DFT results

formula & space group & case & method & result & observed \\
\hline
Ti2CrSi6 & C222 & - & LDA & D(E) averaged from about 0.2 eV below to about 0.2 eV above EF 0.366 states/eV per atom & - \\
SiTe2 (silicon ditelluride) & - & free-standing 2D crystal & r2SCAN & D(E) averaged from about 0.2 eV below to about 0.2 eV above EF 0.436 states/eV per atom & - \\
fcc silver & - & at 4.5 GPa & LDA & D(E) averaged from about 0.2 eV below to about 0.2 eV above EF 0.257 states/eV per atom; average electron speed at the Fermi level 14.34 10⁵ m/s; orientationally averaged unscreened plasma frequency 9.355 eV; directionally averaged resistivity–mean free path product 8.161 10⁻¹⁶ Ω m² & Ag (Fm-3m) at ambient pressure: plasma energy = 8.9 eV (Drude fit to optical data) \\
Pb3Si & P-4m2, no. 115 & - & PBE & D(E) averaged from about 0.2 eV below to about 0.2 eV above EF 0.267 states/eV per atom; average electron speed at the Fermi level 6.274 10⁵ m/s & - \\